Zr3Al2 (P42/mnm): calculated and measured properties

Lattice constant c. Calculations give 6.981 Å with r²SCAN. In the lab it is 7.012 Å (tetragonal).

Formation energy. Calculations give -0.442 eV/atom with r²SCAN, -0.439 eV/atom with r²SCAN+rVV10, -0.4 eV/atom with PET-OMat-S (machine-learned potential) and -0.399 eV/atom with GGA-PBEsol. Measurements give -245 kJ/mol, or -0.5079 eV/atom (formation enthalpy, tetragonal Al2Zr3 type (tP20), 298 K, solution calorimetry in liquid Al).

Resistivity at 300 K. Calculations give 120 μΩ cm with r²SCAN. Experiment gives 85 μΩ cm (293 K).

Band gap. Calculations give 0.00 eV with r²SCAN, 0.00 eV with vdW-DF2, 0.00 eV with r²SCAN+rVV10, 0.00 eV with GGA-PBEsol, 0.00 eV with HSE and 0.00 eV with LDA. Experiment gives 0 eV (metallic, no gap).

Density. Calculations give 5.31 g/cm³ with r²SCAN, 5.35 g/cm³ with r²SCAN+rVV10 and 5.46 g/cm³ with GGA-PBEsol. In the lab it is 5.34 g/cm³ (X-ray density).

Lattice constant a. Calculations give 7.656 Å with r²SCAN. Measurements give 7.632 Å, 7.63 Å (Zr3Al2 type) and 7.633 Å (tetragonal).